Simulation summary

formula  space group  system  functional  volume [Å³ per atom]  expt.
monoclinic Au₆Cs₂SSe₃  Cm  -  optPBE-vdW  31.8  -
tetragonal HfO₂  P4₂/nmc  external pressure of 7.5 GPa  PET-OMat-S+D3(BJ) (machine-learned potential)  10.6  HfO2 (P21/c) at ambient pressure: volume = 11.53 Å³/atom (diffraction)
monoclinic BaCa₃Te₅Zn  Cm  -  PET-OMAD-S+D3(BJ) (machine-learned potential)  30.2  -
tetragonal CuRh₂Sc  P4/mmm  -  DFT-r2SCAN  14.3  -